rhombohedral LaY2ScIn4 (space group R-3m), In_Y⁰, 32-atom cell, from the pure elements / PET-OMAD-S (machine-learned potential) / formation energy: 0.6 eV
Hf2Ti3MoSi4 (space group Pm) / r2SCAN / DOS near EF (about ±0.4 eV): 0.479 states/eV per atom / E_mix (ref. Hf5MoSi4 and Ti5MoSi4, both P4/m): 34.96 meV atom⁻¹
orthorhombic Fr2MgSe2 (space group Ibam) / HSE06 / calculated band gap: 2.7 eV
trigonal FrRb2Br3(10-10) surface (space group P-3m1), 4.3 Å film / HSE06 / VBM depth below vacuum: 5.9 eV
NiZn2Al6 (space group P31m) / r2SCAN+rVV10 / DOS near EF (about ±0.4 eV): 0.282 states/eV per atom
monoclinic In2Se(110) surface (space group C2/m), 7.8 Å film / HSE06 (remark: doubtful: it includes the strain energy of another functional's geometry) / γ_surf: 0.2 J/m^2
monoclinic CsBeCl3 (space group C2/m) / r2SCAN+D3(BJ) (remark: doubtful) / hole effective mass (harmonic mean over directions): 4.466 m_e
tetragonal Ca5Ge3H (space group I4/mcm) / LDA / DOS near EF (about ±0.4 eV): 0.488 states/eV per atom
tetragonal Zr4ZnGa(101) surface (space group P4/mcc), 6.1 Å film / HSE06 / calculated band gap: 0.0 eV
trigonal BaSrPd2Ga2 (space group P-3m1), V_Ga⁰, 24-atom cell / vdW-DF-C09 / DOS near EF (about ±0.4 eV): 0.647 states/eV per atom
monoclinic AlAsO4(100) surface (space group P2_1), 13.3 Å film / PBEsol (remark: doubtful: a missing or small moment may come from starting with too little spin, or none) / work function Φ: 7.5 eV
rhombohedral Pd6AuSn12 (space group R-3), Au_Sn⁰ (4-fold site), 38-atom cell, from the pure elements / optB86b-vdW (remark: doubtful: it includes the strain energy of another functional's geometry) / formation energy: 0.5 eV
trigonal VHfNbC3(11-20) surface (space group P3m1), 6.2 Å film / PBEsol / work function Φ: 3.9 eV
tetragonal NaLiRaSnSe4 (space group I-4) / PET-MAD-S 1.6 (machine-learned potential) / K0: 29 GPa
tetragonal Pd2AuZn3 (space group P4/mmm) / PBEsol / DOS near EF (about ±0.4 eV): 0.289 states/eV per atom / Hill shear modulus: 32.89 GPa / VRH Young's modulus: 92.21 GPa / C11: 205.9 GPa / C12: 117.5 GPa / C13: 152.5 GPa
monoclinic Na2Cu2ZrS4(010) surface (space group C2/m), 3.7 Å film / HSE12s / EA: 2.6 eV
hexagonal ZnTe (space group P6_3mc), Ni_Zn, 1 in 18 / PBEsol (remark: doubtful: the moment doesn't fit the electron count, so bands are partly filled on this k-mesh) / calculated maximum bandgap in the neighbourhood of the Fermi energy: 0.867 eV / calculated E_LUMO − E_HOMO: 0.000 eV; vs experimental value: ZnTe (P63mc): band gap = 2.3 eV (nanostructure, micro-photoluminescence of single nanowires at room temperature)
CuIrS2 (space group R-3m), (11-20) surface, 14.3 Å film / HSE06 / EA: 4.6 eV
tetragonal YScAs(100) surface (space group P4/nmm), 12.2 Å film / r2SCAN+SOC / DOS near EF (about ±0.2 eV): 0.968 states/eV per atom
K2Ca2PAs (space group P4mm), neutral Ca vacancy, 24-atom cell / r2SCAN / mean outward displacement of first-shell atoms from the defect site: 0.172 Å / maximum host-atom displacement: 0.517 Å
monoclinic Ba2InSbSe5 (space group P2_1), S_Se (next to 1 In and 2 Sb), 1 in 20 / SevenNet-l3i5 (machine-learned potential) / substitutional energy: -0.1 eV
Ca3Ga4Al2 (space group C2/m), neutral C interstitial, 27-atom cell, from the pure elements / PBEsol / formation energy: 1.8 eV
tetragonal ScCoAl5 (space group P4/mmm), V_Al⁰ (12-fold site), 28-atom cell, from the pure elements / LDA (remark: doubtful: it includes the strain energy of another functional's geometry) / formation energy: 2.0 eV
orthorhombic Rh2CoCu2Al5(010) surface (space group Amm2), 4.2 Å film / MACE-MPA-0 (machine-learned potential) / γ_surf: 1.5 J/m^2